Task: estimate the HSE06 hybrid DFT result for the (100) surface of ScSeS in P-1 (7.4 Å film).
Answer: calculated energy band gap 1.4 eV

Task: estimate the HSE06 hybrid DFT result for B substituting for As in Cu3AsS4 in Pmn21 (1 in 4) (remark: doubtful: it includes the strain energy of another functional's geometry).
Answer: substitution energy 0.4 eV

Task: estimate the HISS+SOC result for the (110) surface of GeLaRh in I4_1md, tetragonal (7.6 Å film) (remark: doubtful: it includes the strain energy of another functional's geometry).
Answer: surface energy γ 1.2 J m⁻²

Q: What does r2SCAN meta-GGA give for a neutral rhodium-on-palladium antisite (RhPd) (next to 6 Pd and 6 Rh) in Pd7Rh2 in P-31m, trigonal (27-atom cell)?
A: The mean density of states in a window of roughly ±0.4 eV centred on EF is 1.690 states/eV per atom.

Task: estimate the DFT (PBEsol) result for the (110) surface of ZrPtPdIn in F-43m (4.6 Å film).
Answer: calculated energy band gap 0.0 eV

Task: estimate the DFT (PBEsol) result for a neutral Ti vacancy (next to 4 Co, 4 Ru and 6 Ti) in Ti3MoRuCo in P4mm (24-atom cell, from the pure elements).
Answer: defect formation enthalpy ΔHf 3.9 eV

Q: What does HSE06 hybrid DFT give for the (111) surface of PPd2 in Fm-3m, cubic (13.0 Å film)?
A: The calculated energy band gap is 0.0 eV.

Task: estimate the LMBJ result for NOP in Cc, monoclinic.
Answer: calculated largest eigenvalue gap in the neighborhood of the Fermi level 7.496 eV and calculated energy separation between the highest filled and lowest empty states 7.496 eV

Q: What does HSE06 hybrid DFT give for the (100) surface of Co2La3N3Si2 in I4/mmm, tetragonal (5.7 Å film)?
A: The calculated energy band gap is 0.0 eV.

Task: estimate the r2SCAN meta-GGA result for a neutral boron-on-manganese antisite (BMn) in B4Mn2Mo in Immm, orthorhombic (35-atom cell).
Answer: avg. 1NN radial relaxation around the defect (+ outward, − inward) -0.039 angstrom and maximum atomic displacement in the host lattice 0.136 angstrom

Q: What does HSE06 hybrid DFT give for a (110)-oriented slab of AuGaZr (about 13 Å thick, with In for the outermost Ga)?
A: The calculated energy band gap is 0.0 eV.

Task: estimate the revTPSS result for substitutional lead on the magnesium site (PbMg) in AlAu2Mg3Y3 in P31m, trigonal (1 in 9).
Answer: mean density of states in a window of roughly ±0.4 eV centred on EF 0.544 states/eV per atom

Task: estimate the r2SCAN meta-GGA result for substitutional tungsten on the tantalum site (WTa) (site 1 of 2) in C4Ta3Zr in C2/m, monoclinic (16.7% W).
Answer: lattice parameter a 10.57 angstrom, length of lattice vector b 3.185 angstrom, lattice constant c 5.524 angstrom, doped-site bond distance d_avg, averaged over the 6 nearest neighbours 2.242 angstrom and volume change per atom -0.919 %

Q: What does r2SCAN+SOC give for the (11-20) surface of CaCuGaPd in R3m, rhombohedral (4.3 Å film) (remark: doubtful)?
A: The work function is 3.8 eV.

Q: What does HSE06 hybrid DFT give for Ca4CoIrRu2Sn8 in Cm, monoclinic?
A: The mean density of states in a window of roughly ±0.4 eV centred on EF is 0.384 states/eV per atom.

Q: What does TPSS give for Ba2CaGa2P4 in C2/m (remark: doubtful: it includes the strain energy of another functional's geometry)?
A: The formation energy per atom is -1.0 eV atom⁻¹.

Task: estimate the DFT (PBEsol) result for the (010) surface of TiMo in Pmmn (6.7 Å film).
Answer: surface energy γ 2.6 J m⁻²

Task: estimate the vdW-DF3-opt1 result for the (11-20) surface of BMg in R-3m, rhombohedral (7.8 Å film) (remark: doubtful: it includes the strain energy of another functional's geometry).
Answer: surface energy γ 1.7 J m⁻²

Q: What does r2SCAN+rVV10 give for a free-standing 2D crystal of H2HfSe in R-3m, rhombohedral (1 layer) (remark: doubtful: it includes the strain energy of another functional's geometry)?
A: The formation energy per atom is -0.8 eV atom⁻¹.

Q: What does v2-sregTM give for Ag8AuPt2 in C2/m, monoclinic?
A: The mean density of states in a window of roughly ±0.4 eV centred on EF is 0.327 states/eV per atom.

Q: What does BEEF-vdW give for Pt4Se5STe2 in P1?
A: The mean density of states in a window of roughly ±0.4 eV centred on EF is 0.293 states/eV per atom.

Q: What does r2SCAN meta-GGA give for substitutional potassium on the barium site (KBa) (site 2 of 2) in Ba3O9ScZr2 in P-3m1, trigonal (1 in 6)?
A: The mean density of states in a window of roughly ±0.4 eV centred on EF is 0.675 states/eV per atom.

Task: estimate the AM05 result for a neutral gallium-on-indium antisite (GaIn) (next to 4 P) in GaIn3P2Sb2 in R3m, rhombohedral (32-atom cell, from the pure elements) (remark: doubtful: it includes the strain energy of another functional's geometry).
Answer: defect formation enthalpy ΔHf 0.0 eV

Q: What does r2SCAN meta-GGA give for a neutral indium monovacancy (VIn) in InN3Sc2 in Pmmm, orthorhombic (24-atom cell, from the pure elements)?
A: The defect formation enthalpy ΔHf is 5.1 eV.

Task: estimate the vdW-DF3-opt1 result for the (010) surface of Mg2Rh in Cmcm, orthorhombic (13.6 Å film) (remark: doubtful: it includes the strain energy of another functional's geometry).
Answer: surface energy γ 1.3 J m⁻²

Q: What does vdW-DF2 give for the (11-20) surface of C4NbSi2W in P3m1, trigonal (6.3 Å film) (remark: doubtful: it includes the strain energy of another functional's geometry)?
A: The surface energy γ is 1.6 J m⁻².

Task: estimate the HSE06 hybrid DFT result for Hf3N8TiZr4 in Cm, monoclinic.
Answer: mean density of states in a window of roughly ±0.4 eV centred on EF 0.291 states/eV per atom

Q: What does SevenNet-0 (machine-learned potential) give for a neutral platinum monovacancy (VPt) (next to 6 Te) in Pt5Se6Te4 in P-1, triclinic (30-atom cell, from the pure elements) (remark: doubtful: it includes the strain energy of another functional's geometry)?
A: The defect formation enthalpy ΔHf is 1.5 eV.

Task: estimate the DFT-LDA result for substitutional gallium on the zinc site (GaZn) in Mg2Sb2Zn in P3m1, trigonal (1 in 9).
Answer: calculated energy separation between the highest filled and lowest empty states 0.000 eV

Task: estimate the r2SCAN meta-GGA result for the (100) surface of Cu3Pt in I4/mmm, tetragonal (7.4 Å film).
Answer: mean density of states in a window of roughly ±0.2 eV centred on EF 0.350 states/eV per atom

Experimentally, Zr2Ni7 (C2/m) has a formation enthalpy of -413.4 kJ/mol, or -0.4761 eV/atom (powder, calorimetry).
Q: What does DFT (PBEsol) give for Zr2Ni7 in C2/m?
A: The formation energy per atom is -0.5 eV atom⁻¹.

Q: What does HSE06 hybrid DFT give for the (100) surface of BaCoO3 in Cmcm, orthorhombic (5.7 Å film)?
A: The maximum local spin moment is 2.174 μ_B.